DFT results

Na2InBi in Cmcm by HISS -> cell volume per atom 29.6 Å³ per atom
Sc2Te2S in R-3m by vdW-DF2 -> cell volume per atom 29.0 Å³ per atom
strontium hexafluorogermanate in Fm-3m by DFT-PBEsol -> cell volume per atom 18.6 Å³ per atom
Cu5NiSn2 in I4/mmm by DFT-HSE06 -> cell volume per atom 14.0 Å³ per atom
LaRhAl5 in P4/mmm by SCAN+rVV10 -> cell volume per atom 19.0 Å³ per atom
ZrTiWSi6 in P2 by DFT-PBEsol -> cell volume per atom 14.4 Å³ per atom
InGaAsSb in Pmm2, -4.5% uniaxial strain along [100] by DFT-PBEsol -> cell volume per atom 27.8 Å³ per atom
LiScPtSi in F-43m, -2% biaxial strain in the (001) plane by DFT-PBEsol -> cell volume per atom 14.2 Å³ per atom
InGaN2 in P3m1 by DFT-PBEsol -> cell volume per atom 13.4 Å³ per atom
VCuAs in P4/nmm by N12 -> cell volume per atom 13.7 Å³ per atom
Cd3PbS4 in Pm-3m by BLYP -> cell volume per atom 23.8 Å³ per atom
Fr2RhF5 in P4/mmm by r2SCAN+D3(BJ) -> cell volume per atom 22.8 Å³ per atom
wurtzite BeTe in P63mc by GFN1-xTB (tight binding) -> cell volume per atom 21.4 Å³ per atom
Nb3Mo3PtAl in Pmm2 by TM -> cell volume per atom 16.1 Å³ per atom
Sn4O5 in I4/m by DFT-r2SCAN -> cell volume per atom 16.0 Å³ per atom
BaSrZn2In2 in Cm by DFT-r2SCAN -> cell volume per atom 28.1 Å³ per atom
AlGaTe3 in Cc, +1% biaxial strain in the (100) plane by PET-OMat-S (machine-learned potential) -> cell volume per atom 33.8 Å³ per atom
Mg3ZnCd in Imm2, at 1.5 GPa by rMS-RPBEl -> cell volume per atom 20.7 Å³ per atom
Li3Ti3Ir3Sn2Si in Imm2 by PET-OMat-S (machine-learned potential) -> cell volume per atom 15.0 Å³ per atom
Mo2RhNi in Pmmm by PET-OMat-S (machine-learned potential) -> cell volume per atom 14.0 Å³ per atom
InBiS2 in R3m by DFT-r2SCAN -> cell volume per atom 27.7 Å³ per atom
tetragonal lanthanum orthovanadate in I41/amd by BEEF-vdW -> cell volume per atom 15.7 Å³ per atom [expt.: LaVO4 (P21/c): volume 13.91 Å³/atom (diffraction)]
BeMg3STe3 in R3m by DFT-r2SCAN -> cell volume per atom 27.8 Å³ per atom
PtN2O2 in R-3m, +1.5% biaxial strain in the (0001) plane by HSE06+D3 -> cell volume per atom 14.0 Å³ per atom